Relaxed structures from a DFT study of Ba on Mo's site in MoTe2 (P63/mmc)

They can include metastable forms and reference structures, such as a clean host or a free molecule. Learned potentials proposed many of the starting structures, and made any amorphous part.

A periodic cell (BaMo17Te36, charge -2), relaxed in r2SCAN+rVV10:
54
Lattice="10.6266 0 0 5.3133 9.2029 0 0 0 14.1809" pbc="T T T"
Te 2.079 0.853 1.549
Te 10.636 4.449 1.547
Te 8.614 0.885 1.562
Te 5.355 1.007 1.605
Te 12.391 7.218 1.629
Te 8.894 7.188 1.75
Te 3.422 4.026 1.799
Te 7.105 4.065 1.811
Te 5.293 7.165 1.82
Mo 3.762 1.915 3.543
Mo 6.91 1.94 3.541
Ba 10.676 2.074 3.54
Mo 5.242 5.048 3.543
Mo 8.885 5.208 3.543
Mo 12.375 5.353 3.544
Mo 7.175 8.144 3.544
Mo 13.999 8.098 3.545
Mo 10.693 8.242 3.543
Te 3.423 4.026 5.288
Te 7.105 4.064 5.272
Te 5.293 7.164 5.27
Te 8.896 7.185 5.337
Te 2.079 0.854 5.534
Te 8.616 0.886 5.522
Te 5.357 1.006 5.48
Te 10.636 4.445 5.541
Te 12.39 7.217 5.458
Te 3.545 2.049 8.847
Te 7.082 2.049 8.845
Te 10.628 2.046 8.832
Te 5.311 5.112 8.813
Te 8.844 5.112 8.838
Te 12.404 5.115 8.841
Te 7.076 8.171 8.838
Te 10.619 8.179 8.838
Te 14.173 8.18 8.838
Mo 1.774 1.021 10.632
Mo 5.316 1.022 10.634
Mo 8.863 1.027 10.631
Mo 3.558 4.101 10.632
Mo 7.071 4.1 10.631
Mo 10.627 4.097 10.63
Mo 5.314 7.142 10.631
Mo 8.852 7.159 10.631
Mo 12.398 7.164 10.629
Te 3.544 2.049 12.421
Te 7.086 2.049 12.423
Te 10.628 2.047 12.429
Te 5.312 5.111 12.449
Te 8.844 5.112 12.421
Te 12.404 5.115 12.416
Te 7.076 8.17 12.425
Te 10.621 8.174 12.425
Te 14.172 8.176 12.419

A periodic cell (BaMo17Te36, charge -2, atomic moments summing to 1.8 μB), relaxed in r2SCAN+rVV10:
54
Lattice="10.6266 0 0 5.3133 9.2029 0 0 0 14.1809" pbc="T T T"
Te 2.059 0.852 1.542
Te 10.623 4.432 1.547
Te 8.603 0.878 1.56
Te 5.332 1 1.655
Te 8.893 7.179 1.693
Te 12.381 7.191 1.663
Te 3.48 4.055 1.814
Te 7.112 4.067 1.798
Te 5.305 7.197 1.8
Mo 3.688 1.921 3.542
Mo 6.954 1.956 3.542
Ba 10.657 2.061 3.54
Mo 5.303 5.108 3.542
Mo 8.855 5.261 3.545
Mo 12.364 5.298 3.544
Mo 7.216 8.105 3.542
Mo 14.027 8.116 3.544
Mo 10.65 8.2 3.543
Te 3.481 4.054 5.271
Te 7.11 4.066 5.287
Te 5.306 7.196 5.287
Te 5.332 0.999 5.43
Te 8.892 7.18 5.394
Te 12.382 7.189 5.424
Te 2.06 0.853 5.538
Te 8.604 0.879 5.524
Te 10.623 4.425 5.542
Te 7.08 2.049 8.844
Te 10.628 2.046 8.832
Te 3.546 2.05 8.843
Te 5.311 5.113 8.814
Te 8.845 5.112 8.839
Te 12.404 5.113 8.838
Te 7.078 8.173 8.841
Te 10.622 8.181 8.837
Te 14.171 8.178 8.839
Mo 1.776 1.024 10.633
Mo 5.315 1.024 10.634
Mo 8.861 1.027 10.631
Mo 3.558 4.101 10.632
Mo 7.071 4.101 10.632
Mo 10.629 4.097 10.63
Mo 5.314 7.144 10.631
Mo 8.855 7.159 10.631
Mo 12.398 7.161 10.629
Te 3.545 2.05 12.425
Te 7.084 2.048 12.423
Te 10.628 2.047 12.429
Te 5.312 5.112 12.449
Te 8.846 5.112 12.42
Te 12.405 5.114 12.419
Te 7.079 8.171 12.422
Te 10.624 8.176 12.425
Te 14.17 8.175 12.419

A periodic cell (BaMo17Te36), relaxed in r2SCAN+rVV10 with forces of up to 0.15 eV/Å left:
54
Lattice="10.6266 0 0 5.3133 9.2029 0 0 0 14.1809" pbc="T T T"
Te 2.205 0.792 1.542
Te 8.476 0.812 1.541
Te 5.349 1.019 1.619
Te 10.642 4.59 1.556
Te 12.396 7.207 1.636
Te 8.902 7.189 1.694
Te 3.463 4.05 1.825
Te 7.105 4.075 1.843
Te 5.301 7.182 1.864
Ba 10.649 2.057 3.314
Mo 3.769 1.949 3.592
Mo 6.869 1.968 3.599
Mo 5.268 5.068 3.612
Mo 8.837 5.275 3.598
Mo 12.409 5.337 3.597
Mo 7.237 8.072 3.598
Mo 13.975 8.052 3.604
Mo 10.672 8.221 3.558
Te 3.444 4.038 5.344
Te 7.124 4.066 5.344
Te 5.309 7.2 5.33
Te 1.994 0.885 5.445
Te 8.664 0.914 5.436
Te 8.925 7.184 5.443
Te 5.327 0.991 5.515
Te 10.618 4.337 5.466
Te 12.359 7.187 5.506
Te 3.542 2.047 8.832
Te 7.086 2.048 8.83
Te 10.628 2.046 8.816
Te 5.31 5.111 8.804
Te 8.849 5.112 8.83
Te 12.397 5.11 8.831
Te 7.08 8.177 8.827
Te 10.624 8.184 8.84
Te 14.171 8.181 8.824
Mo 1.771 1.026 10.619
Mo 5.318 1.029 10.622
Mo 8.865 1.03 10.616
Mo 3.556 4.098 10.616
Mo 7.072 4.1 10.615
Mo 10.627 4.09 10.62
Mo 5.316 7.144 10.613
Mo 8.854 7.16 10.619
Mo 12.402 7.162 10.617
Te 10.626 2.045 12.421
Te 3.543 2.051 12.405
Te 7.088 2.054 12.405
Te 5.312 5.112 12.428
Te 8.843 5.109 12.407
Te 12.405 5.111 12.403
Te 7.075 8.17 12.405
Te 10.625 8.177 12.409
Te 14.175 8.175 12.401

A periodic cell (BaMo17Te36, atomic moments summing to 1.6 μB), relaxed in r2SCAN+rVV10:
54
Lattice="10.6266 0 0 5.3133 9.2029 0 0 0 14.1809" pbc="T T T"
Te 2.107 0.816 1.559
Te 8.613 0.886 1.594
Te 5.354 1.003 1.602
Te 10.614 4.495 1.578
Te 12.382 7.218 1.622
Te 8.913 7.191 1.661
Te 3.428 4.031 1.792
Te 7.094 4.07 1.795
Te 5.287 7.166 1.814
Mo 3.772 1.924 3.542
Mo 6.903 1.957 3.542
Ba 10.706 2.082 3.53
Mo 5.252 5.05 3.543
Mo 8.819 5.268 3.549
Mo 12.387 5.354 3.547
Mo 7.22 8.065 3.536
Mo 13.986 8.092 3.544
Mo 10.664 8.22 3.543
Te 3.432 4.028 5.296
Te 7.092 4.065 5.293
Te 5.292 7.168 5.271
Te 8.913 7.189 5.423
Te 2.111 0.818 5.506
Te 8.623 0.89 5.485
Te 5.36 1.001 5.48
Te 10.614 4.471 5.521
Te 12.381 7.215 5.468
Te 3.543 2.048 8.848
Te 7.084 2.05 8.848
Te 10.627 2.045 8.831
Te 5.308 5.111 8.819
Te 8.843 5.111 8.846
Te 12.4 5.113 8.845
Te 7.074 8.173 8.844
Te 10.622 8.182 8.848
Te 14.174 8.18 8.841
Mo 1.771 1.024 10.632
Mo 5.318 1.027 10.636
Mo 8.864 1.028 10.632
Mo 3.554 4.099 10.632
Mo 7.07 4.1 10.632
Mo 10.627 4.092 10.631
Mo 5.312 7.142 10.632
Mo 8.853 7.16 10.632
Mo 12.402 7.163 10.629
Te 3.542 2.048 12.418
Te 7.087 2.05 12.421
Te 10.627 2.046 12.431
Te 5.309 5.109 12.444
Te 8.845 5.109 12.417
Te 12.402 5.113 12.416
Te 7.075 8.171 12.419
Te 10.625 8.176 12.417
Te 14.172 8.177 12.418

A periodic cell (BaMo17Te36, charge +2), relaxed in r2SCAN+rVV10:
54
Lattice="10.6266 0 0 5.3133 9.2029 0 0 0 14.1809" pbc="T T T"
Te 8.926 7.197 1.54
Te 2.134 0.749 1.597
Te 8.634 0.892 1.606
Te 5.363 0.987 1.603
Te 10.572 4.566 1.603
Te 12.383 7.221 1.603
Te 3.423 4.025 1.8
Te 7.089 4.064 1.795
Te 5.29 7.183 1.806
Mo 3.791 1.916 3.541
Mo 6.905 1.945 3.545
Ba 10.73 2.116 3.528
Mo 5.261 5.077 3.544
Mo 12.408 5.391 3.549
Mo 7.271 7.92 3.538
Mo 13.978 8.078 3.544
Mo 10.624 8.177 3.543
Mo 8.715 5.383 3.55
Te 3.426 4.023 5.29
Te 7.088 4.062 5.297
Te 5.294 7.184 5.281
Te 2.135 0.753 5.471
Te 8.642 0.899 5.475
Te 5.363 0.984 5.481
Te 10.575 4.539 5.495
Te 8.928 7.195 5.544
Te 12.384 7.222 5.488
Te 3.54 2.048 8.845
Te 10.625 2.045 8.827
Te 7.084 2.051 8.847
Te 5.304 5.109 8.819
Te 12.395 5.111 8.844
Te 7.069 8.176 8.849
Te 14.177 8.181 8.84
Te 8.844 5.109 8.854
Te 10.626 8.185 8.858
Mo 1.768 1.03 10.63
Mo 5.318 1.034 10.636
Mo 8.865 1.03 10.631
Mo 3.551 4.096 10.63
Mo 7.066 4.099 10.63
Mo 10.63 4.085 10.631
Mo 5.311 7.138 10.632
Mo 8.853 7.16 10.632
Mo 12.409 7.16 10.627
Te 3.538 2.043 12.419
Te 10.627 2.043 12.434
Te 7.089 2.051 12.421
Te 5.305 5.105 12.442
Te 8.845 5.103 12.412
Te 12.401 5.108 12.416
Te 7.074 8.173 12.411
Te 10.631 8.177 12.407
Te 14.175 8.176 12.415

A periodic cell (BaMo17Te36, charge -1, atomic moments summing to 0.9 μB), relaxed in r2SCAN+rVV10 with forces of up to 0.11 eV/Å left:
54
Lattice="10.6266 0 0 5.3133 9.2029 0 0 0 14.1809" pbc="T T T"
Te 2.142 0.817 1.532
Te 8.548 0.853 1.545
Te 10.633 4.513 1.539
Te 5.344 1.013 1.632
Te 8.895 7.179 1.726
Te 12.387 7.203 1.656
Te 3.446 4.041 1.812
Te 7.107 4.064 1.819
Te 5.295 7.183 1.841
Ba 10.679 2.066 3.412
Mo 3.753 1.941 3.571
Mo 6.907 1.952 3.57
Mo 5.267 5.059 3.57
Mo 8.851 5.243 3.57
Mo 12.386 5.326 3.572
Mo 7.215 8.104 3.569
Mo 13.986 8.102 3.572
Mo 10.67 8.226 3.557
Te 3.452 4.045 5.322
Te 7.108 4.064 5.316
Te 5.297 7.179 5.303
Te 8.903 7.18 5.404
Te 2.037 0.876 5.504
Te 8.648 0.907 5.483
Te 5.343 1.005 5.49
Te 10.63 4.383 5.512
Te 12.377 7.2 5.472
Te 3.545 2.047 8.838
Te 7.084 2.047 8.836
Te 10.628 2.045 8.824
Te 5.311 5.112 8.804
Te 8.847 5.113 8.833
Te 12.4 5.114 8.834
Te 7.079 8.174 8.832
Te 10.621 8.18 8.838
Te 14.17 8.18 8.832
Mo 1.772 1.023 10.626
Mo 5.317 1.024 10.627
Mo 8.863 1.028 10.624
Mo 3.557 4.101 10.621
Mo 7.071 4.101 10.621
Mo 10.628 4.094 10.624
Mo 5.314 7.144 10.62
Mo 8.853 7.16 10.626
Mo 12.398 7.162 10.624
Te 10.627 2.046 12.425
Te 3.544 2.052 12.411
Te 7.085 2.052 12.412
Te 5.311 5.112 12.435
Te 8.843 5.11 12.412
Te 12.406 5.113 12.409
Te 7.075 8.17 12.414
Te 10.622 8.175 12.418
Te 14.173 8.174 12.409

A periodic cell (BaMo17Te36, charge -1, atomic moments summing to 2.6 μB), relaxed in r2SCAN+rVV10 with forces of up to 0.10 eV/Å left:
54
Lattice="10.6266 0 0 5.3133 9.2029 0 0 0 14.1809" pbc="T T T"
Te 2.064 0.832 1.549
Te 8.608 0.879 1.571
Te 5.333 1 1.646
Te 10.609 4.482 1.576
Te 8.897 7.202 1.665
Te 12.386 7.211 1.654
Te 3.47 4.052 1.813
Te 7.104 4.074 1.792
Te 5.299 7.181 1.798
Mo 3.693 1.911 3.54
Mo 6.952 1.961 3.535
Ba 10.671 2.07 3.53
Mo 5.298 5.102 3.544
Mo 8.833 5.273 3.549
Mo 12.361 5.312 3.547
Mo 7.212 8.08 3.538
Mo 14.032 8.105 3.549
Mo 10.65 8.199 3.542
Te 3.475 4.047 5.275
Te 7.098 4.065 5.29
Te 5.309 7.184 5.294
Te 5.35 0.994 5.432
Te 8.907 7.175 5.419
Te 12.383 7.192 5.437
Te 2.079 0.825 5.511
Te 8.616 0.88 5.506
Te 10.612 4.435 5.534
Te 3.544 2.049 8.844
Te 10.628 2.046 8.832
Te 7.083 2.05 8.846
Te 5.309 5.111 8.818
Te 8.844 5.112 8.844
Te 12.402 5.113 8.841
Te 7.077 8.173 8.844
Te 10.624 8.182 8.843
Te 14.172 8.178 8.84
Mo 1.773 1.025 10.632
Mo 5.316 1.026 10.634
Mo 8.863 1.028 10.632
Mo 3.555 4.098 10.633
Mo 7.071 4.1 10.633
Mo 10.628 4.095 10.63
Mo 5.313 7.143 10.631
Mo 8.855 7.16 10.632
Mo 12.401 7.161 10.63
Te 3.543 2.048 12.423
Te 7.084 2.049 12.424
Te 10.628 2.047 12.43
Te 5.31 5.109 12.446
Te 8.846 5.11 12.419
Te 12.402 5.113 12.42
Te 7.077 8.172 12.419
Te 10.626 8.177 12.421
Te 14.173 8.177 12.419

A periodic cell (BaMo17Te36, charge +1, atomic moments summing to 0.9 μB), relaxed in r2SCAN+rVV10 with forces of up to 0.10 eV/Å left:
54
Lattice="10.6266 0 0 5.3133 9.2029 0 0 0 14.1809" pbc="T T T"
Te 8.933 7.202 1.508
Te 2.122 0.738 1.602
Te 8.624 0.888 1.595
Te 5.353 0.986 1.61
Te 10.55 4.555 1.613
Te 12.374 7.219 1.621
Te 3.452 4.043 1.828
Te 7.107 4.057 1.799
Te 5.293 7.2 1.81
Mo 3.76 1.888 3.544
Mo 6.912 1.938 3.545
Ba 10.715 2.096 3.522
Mo 5.317 5.106 3.545
Mo 12.356 5.37 3.549
Mo 7.307 7.904 3.538
Mo 13.982 8.096 3.545
Mo 10.608 8.177 3.544
Mo 8.719 5.42 3.55
Te 3.457 4.04 5.263
Te 7.105 4.055 5.294
Te 5.298 7.2 5.276
Te 2.118 0.742 5.464
Te 8.64 0.899 5.481
Te 5.357 0.982 5.476
Te 10.553 4.52 5.482
Te 12.375 7.217 5.472
Te 8.935 7.201 5.575
Te 3.54 2.048 8.842
Te 10.626 2.045 8.829
Te 7.084 2.051 8.847
Te 5.305 5.109 8.819
Te 12.397 5.11 8.84
Te 14.176 8.178 8.839
Te 8.844 5.109 8.854
Te 7.071 8.177 8.851
Te 10.628 8.186 8.857
Mo 1.77 1.029 10.632
Mo 5.316 1.034 10.635
Mo 8.864 1.029 10.631
Mo 3.55 4.096 10.63
Mo 7.067 4.1 10.631
Mo 10.63 4.088 10.63
Mo 5.311 7.14 10.632
Mo 8.854 7.161 10.632
Mo 12.408 7.157 10.628
Te 3.539 2.046 12.422
Te 10.626 2.045 12.433
Te 7.087 2.052 12.421
Te 5.305 5.106 12.442
Te 8.845 5.105 12.411
Te 12.4 5.109 12.419
Te 7.074 8.173 12.411
Te 10.632 8.179 12.408
Te 14.174 8.175 12.417

A periodic cell (BaMo17Te36, charge +1, atomic moments summing to 2.5 μB), relaxed in r2SCAN+rVV10:
54
Lattice="10.6266 0 0 5.3133 9.2029 0 0 0 14.1809" pbc="T T T"
Te 2.152 0.77 1.569
Te 8.583 0.868 1.584
Te 5.367 1.007 1.626
Te 10.595 4.555 1.584
Te 12.394 7.22 1.642
Te 8.926 7.199 1.672
Te 3.409 4.015 1.818
Te 7.077 4.068 1.812
Te 5.283 7.156 1.838
Ba 10.708 2.09 3.455
Mo 3.777 1.901 3.578
Mo 6.924 1.96 3.571
Mo 5.24 5.041 3.57
Mo 8.798 5.268 3.566
Mo 12.379 5.363 3.578
Mo 7.211 8.065 3.564
Mo 14 8.11 3.572
Mo 10.674 8.22 3.563
Te 3.418 4.021 5.326
Te 7.082 4.071 5.321
Te 5.291 7.157 5.301
Te 8.92 7.193 5.445
Te 2.073 0.828 5.5
Te 8.667 0.916 5.478
Te 5.377 0.999 5.505
Te 10.603 4.448 5.503
Te 12.392 7.227 5.491
Te 3.542 2.045 8.832
Te 7.086 2.048 8.832
Te 10.626 2.044 8.818
Te 5.306 5.109 8.805
Te 8.846 5.11 8.833
Te 12.396 5.112 8.83
Te 7.075 8.175 8.832
Te 10.623 8.18 8.838
Te 14.173 8.182 8.828
Mo 1.771 1.025 10.618
Mo 5.319 1.027 10.617
Mo 8.864 1.029 10.618
Mo 3.552 4.098 10.612
Mo 7.071 4.098 10.614
Mo 10.627 4.092 10.617
Mo 5.311 7.144 10.613
Mo 8.854 7.16 10.618
Mo 12.403 7.162 10.614
Te 3.544 2.048 12.403
Te 10.627 2.046 12.419
Te 7.086 2.051 12.407
Te 5.306 5.109 12.424
Te 8.844 5.109 12.404
Te 12.402 5.114 12.403
Te 7.074 8.171 12.405
Te 10.626 8.178 12.405
Te 14.173 8.177 12.405

A periodic cell (BaMo17Te36, charge -4), relaxed in r2SCAN+rVV10:
54
Lattice="10.6266 0 0 5.3133 9.2029 0 0 0 14.1809" pbc="T T T"
Te 2.034 0.883 1.539
Te 8.624 0.89 1.537
Te 10.639 4.397 1.545
Te 5.338 1.01 1.688
Te 8.888 7.181 1.729
Te 12.401 7.193 1.695
Te 3.509 4.069 1.827
Te 7.124 4.085 1.796
Te 5.327 7.194 1.8
Mo 3.651 1.929 3.545
Mo 6.996 1.981 3.541
Ba 10.635 2.048 3.541
Mo 5.329 5.122 3.545
Mo 8.894 5.221 3.543
Mo 12.355 5.262 3.543
Mo 14.078 8.134 3.549
Mo 7.191 8.156 3.546
Mo 10.659 8.202 3.545
Te 3.509 4.069 5.261
Te 7.125 4.082 5.285
Te 5.328 7.191 5.298
Te 5.341 1.009 5.401
Te 8.889 7.179 5.36
Te 12.4 7.188 5.395
Te 2.034 0.883 5.546
Te 10.639 4.39 5.544
Te 8.624 0.888 5.553
Te 3.56 2.059 8.842
Te 7.093 2.057 8.843
Te 10.641 2.054 8.839
Te 5.327 5.122 8.81
Te 8.859 5.121 8.838
Te 12.419 5.121 8.836
Te 7.092 8.179 8.839
Te 10.635 8.187 8.835
Te 14.184 8.185 8.836
Mo 1.794 1.029 10.635
Mo 5.327 1.034 10.638
Mo 8.868 1.032 10.636
Mo 3.573 4.109 10.635
Mo 7.085 4.109 10.635
Mo 10.642 4.111 10.636
Mo 5.328 7.151 10.635
Mo 8.866 7.164 10.635
Mo 12.413 7.165 10.633
Te 3.56 2.058 12.435
Te 7.095 2.057 12.435
Te 10.64 2.054 12.432
Te 8.857 5.12 12.432
Te 12.419 5.121 12.43
Te 7.093 8.179 12.432
Te 10.637 8.184 12.436
Te 14.183 8.181 12.428
Te 5.328 5.121 12.46

A periodic cell (BaMo17Te36, charge -3, atomic moments summing to 0.9 μB), relaxed in r2SCAN+rVV10:
54
Lattice="10.6266 0 0 5.3133 9.2029 0 0 0 14.1809" pbc="T T T"
Te 2.038 0.856 1.538
Te 8.623 0.89 1.546
Te 10.615 4.418 1.544
Te 5.344 1.002 1.648
Te 8.881 7.182 1.735
Te 12.39 7.208 1.66
Te 3.449 4.04 1.825
Te 7.095 4.072 1.798
Te 5.3 7.174 1.8
Mo 3.685 1.887 3.54
Mo 6.962 1.962 3.539
Ba 10.652 2.061 3.546
Mo 5.279 5.091 3.542
Mo 8.865 5.213 3.541
Mo 12.329 5.314 3.541
Mo 7.166 8.14 3.542
Mo 14.045 8.12 3.544
Mo 10.67 8.218 3.542
Te 3.448 4.038 5.255
Te 7.096 4.07 5.28
Te 5.3 7.173 5.288
Te 8.883 7.18 5.348
Te 5.346 1.001 5.432
Te 12.389 7.205 5.424
Te 2.045 0.853 5.546
Te 8.62 0.888 5.541
Te 10.614 4.42 5.547
Te 3.547 2.049 8.844
Te 7.082 2.048 8.844
Te 10.63 2.046 8.834
Te 5.311 5.111 8.812
Te 8.844 5.112 8.838
Te 12.405 5.114 8.839
Te 7.078 8.17 8.84
Te 10.621 8.178 8.836
Te 14.173 8.178 8.837
Mo 1.778 1.02 10.634
Mo 5.316 1.022 10.636
Mo 8.862 1.026 10.633
Mo 3.559 4.1 10.634
Mo 7.07 4.099 10.634
Mo 10.627 4.098 10.633
Mo 5.314 7.141 10.633
Mo 8.854 7.158 10.633
Mo 12.399 7.162 10.631
Te 3.546 2.048 12.429
Te 7.086 2.047 12.429
Te 10.63 2.046 12.432
Te 8.844 5.111 12.426
Te 12.405 5.114 12.423
Te 7.078 8.17 12.429
Te 10.623 8.174 12.431
Te 14.172 8.175 12.423
Te 5.312 5.11 12.454

A periodic cell (BaMo37Te76, charge -2, atomic moments summing to 1.7 μB), relaxed in r2SCAN+rVV10 with forces of up to 0.23 eV/Å left:
114
Lattice="-12.3977 -9.2029 0 -14.1688 6.1353 0 -7.0844 0 -14.1809" pbc="T T T"
Te -19.508 -4.703 -12.588
Te -31.518 -2.254 -12.595
Te -9.192 0.824 -12.574
Te -28.188 -2.116 -12.474
Te -10.764 -2.139 -12.466
Te -21.285 -1.893 -12.46
Te -17.72 -1.901 -12.482
Te -15.945 1.019 -12.456
Te -12.515 0.963 -12.47
Te -17.591 4.007 -12.471
Te -22.96 -5.152 -12.383
Te -16.054 -5.175 -12.357
Te -26.494 -5.144 -12.433
Te -24.737 -2.057 -12.431
Te -14.239 -2.1 -12.435
Te -26.622 0.974 -12.436
Te -23.057 1.09 -12.442
Te -19.512 1.099 -12.435
Te -21.266 4.194 -12.367
Mo -15.724 -7.305 -10.635
Ba -19.465 -7.135 -10.638
Mo -28.256 -4.138 -10.635
Mo -24.746 -4.103 -10.635
Mo -14.218 -4.135 -10.635
Mo -21.275 -3.871 -10.636
Mo -17.753 -3.84 -10.636
Mo -26.51 -1.064 -10.635
Mo -12.485 -1.074 -10.635
Mo -9.075 -1.124 -10.635
Mo -15.965 -0.994 -10.637
Mo -23.03 -0.926 -10.634
Mo -19.489 -0.93 -10.636
Mo -10.817 1.946 -10.635
Mo -24.876 2.007 -10.634
Mo -17.685 2.022 -10.637
Mo -14.207 2.011 -10.635
Mo -21.286 2.102 -10.635
Mo -19.276 4.996 -10.635
Te -22.959 -5.151 -8.888
Te -16.055 -5.176 -8.914
Te -7.095 -1.94 -8.903
Te -12.454 -5.162 -8.832
Te -28.188 -2.117 -8.797
Te -24.738 -2.056 -8.838
Te -14.24 -2.099 -8.838
Te -10.764 -2.136 -8.804
Te -21.284 -1.894 -8.811
Te -17.718 -1.901 -8.79
Te -15.947 1.017 -8.819
Te -12.514 0.962 -8.801
Te -23.055 1.089 -8.827
Te -19.511 1.099 -8.838
Te -17.591 4.006 -8.8
Te -14.097 4.057 -8.836
Te -17.351 -8.389 -8.676
Te -19.507 -4.704 -8.686
Te -9.189 0.827 -8.696
Te -19.478 -7.157 -5.366
Te -15.923 -7.153 -5.338
Te -12.393 -7.159 -5.32
Te -24.792 -4.084 -5.34
Te -21.262 -4.083 -5.346
Te -17.698 -4.084 -5.349
Te -14.165 -4.092 -5.337
Te -10.634 -4.095 -5.334
Te -23.028 -1.023 -5.334
Te -19.481 -1.021 -5.344
Te -15.934 -1.02 -5.337
Te -12.399 -1.025 -5.343
Te -8.853 -1.037 -5.347
Te -5.312 -1.035 -5.345
Te -21.254 2.045 -5.348
Te -17.711 2.042 -5.338
Te -14.17 2.048 -5.343
Te -10.635 2.051 -5.349
Te -15.938 5.115 -5.336
Mo -19.478 -5.107 -3.563
Mo -8.855 1.021 -3.566
Mo -5.311 1.021 -3.56
Mo -14.167 -8.183 -3.527
Mo -23.025 -5.112 -3.544
Mo -15.939 -5.107 -3.544
Mo -12.399 -5.11 -3.526
Mo -8.851 -5.109 -3.546
Mo -7.082 -2.053 -3.543
Mo -24.79 -2.047 -3.526
Mo -21.249 -2.042 -3.544
Mo -17.707 -2.043 -3.546
Mo -14.167 -2.045 -3.541
Mo -10.627 -2.044 -3.544
Mo -19.485 1.023 -3.545
Mo -15.938 1.026 -3.542
Mo -12.401 1.023 -3.548
Mo -17.71 4.087 -3.543
Mo -14.166 4.088 -3.546
Te -21.245 -4.094 -1.753
Te -8.851 -1.016 -1.757
Te -5.313 -1.02 -1.751
Te -10.621 2.038 -1.759
Te -7.085 2.047 -1.77
Te -15.952 -7.153 -1.749
Te -12.396 -7.16 -1.724
Te -24.793 -4.103 -1.741
Te -17.713 -4.091 -1.749
Te -14.178 -4.085 -1.739
Te -10.615 -4.085 -1.743
Te -7.084 -4.093 -1.742
Te -23.012 -1.015 -1.742
Te -19.476 -1.022 -1.749
Te -15.94 -1.019 -1.747
Te -12.396 -1.019 -1.746
Te -17.714 2.042 -1.748
Te -14.166 2.048 -1.743
Te -15.938 5.1 -1.741

A periodic cell (BaMo37Te76, atomic moments summing to 1.8 μB), relaxed in r2SCAN+rVV10:
114
Lattice="-12.3977 -9.2029 0 -14.1688 6.1353 0 -7.0844 0 -14.1809" pbc="T T T"
Te -19.485 -4.674 -12.561
Te -31.488 -2.252 -12.558
Te -9.234 0.795 -12.575
Te -10.767 -2.154 -12.466
Te -28.16 -2.116 -12.472
Te -21.269 -1.872 -12.484
Te -17.701 -1.875 -12.487
Te -15.939 1.024 -12.452
Te -12.533 0.952 -12.472
Te -17.575 4.008 -12.481
Te -22.924 -5.169 -12.379
Te -16.047 -5.17 -12.364
Te -26.474 -5.136 -12.437
Te -24.719 -2.056 -12.436
Te -14.231 -2.109 -12.443
Te -26.611 0.98 -12.441
Te -23.041 1.089 -12.442
Te -19.503 1.11 -12.437
Te -21.251 4.198 -12.381
Mo -15.707 -7.297 -10.634
Ba -19.497 -7.163 -10.641
Mo -28.241 -4.135 -10.635
Mo -24.717 -4.102 -10.635
Mo -14.215 -4.138 -10.634
Mo -21.264 -3.829 -10.638
Mo -17.723 -3.811 -10.633
Mo -26.493 -1.056 -10.636
Mo -12.49 -1.079 -10.634
Mo -9.061 -1.149 -10.635
Mo -15.941 -1.003 -10.635
Mo -23.009 -0.941 -10.636
Mo -19.48 -0.928 -10.636
Mo -10.826 1.921 -10.632
Mo -24.862 1.994 -10.633
Mo -17.68 2.035 -10.636
Mo -14.196 2.026 -10.634
Mo -21.273 2.111 -10.636
Mo -19.269 4.983 -10.635
Te -22.921 -5.166 -8.89
Te -16.046 -5.17 -8.903
Te -7.082 -1.94 -8.891
Te -12.442 -5.157 -8.826
Te -10.764 -2.153 -8.801
Te -28.159 -2.117 -8.798
Te -24.72 -2.055 -8.835
Te -14.23 -2.111 -8.827
Te -21.268 -1.873 -8.789
Te -17.701 -1.873 -8.785
Te -15.94 1.023 -8.82
Te -12.533 0.95 -8.796
Te -23.038 1.087 -8.828
Te -19.504 1.109 -8.837
Te -17.573 4.008 -8.789
Te -14.074 4.067 -8.832
Te -17.324 -8.386 -8.715
Te -19.484 -4.677 -8.716
Te -9.225 0.798 -8.698
Te -19.476 -7.155 -5.372
Te -10.639 2.051 -5.351
Te -15.918 -7.157 -5.336
Te -12.391 -7.159 -5.313
Te -24.793 -4.081 -5.336
Te -21.261 -4.08 -5.347
Te -17.695 -4.081 -5.349
Te -14.162 -4.094 -5.334
Te -10.633 -4.098 -5.331
Te -23.03 -1.02 -5.329
Te -19.48 -1.019 -5.343
Te -15.932 -1.018 -5.338
Te -12.4 -1.025 -5.342
Te -8.854 -1.038 -5.349
Te -5.31 -1.035 -5.346
Te -21.255 2.044 -5.348
Te -17.711 2.043 -5.338
Te -14.172 2.051 -5.342
Te -15.934 5.117 -5.332
Mo -19.476 -5.107 -3.567
Mo -8.854 1.024 -3.571
Mo -5.313 1.021 -3.564
Mo -14.165 -8.183 -3.523
Mo -23.022 -5.112 -3.548
Mo -15.938 -5.107 -3.545
Mo -12.398 -5.111 -3.522
Mo -8.849 -5.107 -3.542
Mo -7.082 -2.052 -3.547
Mo -24.788 -2.045 -3.521
Mo -21.248 -2.041 -3.545
Mo -17.706 -2.041 -3.548
Mo -14.168 -2.043 -3.542
Mo -10.627 -2.043 -3.547
Mo -19.486 1.024 -3.546
Mo -15.937 1.027 -3.543
Mo -12.402 1.025 -3.548
Mo -17.709 4.088 -3.544
Mo -14.164 4.089 -3.542
Te -15.956 -7.154 -1.752
Te -21.242 -4.095 -1.759
Te -17.713 -4.091 -1.753
Te -19.474 -1.021 -1.752
Te -8.85 -1.013 -1.763
Te -5.315 -1.018 -1.756
Te -10.619 2.038 -1.764
Te -7.086 2.049 -1.775
Te -12.395 -7.159 -1.718
Te -24.787 -4.104 -1.742
Te -14.179 -4.084 -1.741
Te -10.614 -4.08 -1.743
Te -7.083 -4.09 -1.743
Te -23.006 -1.016 -1.74
Te -15.941 -1.018 -1.748
Te -12.396 -1.018 -1.75
Te -17.714 2.043 -1.75
Te -14.166 2.047 -1.743
Te -15.939 5.099 -1.74
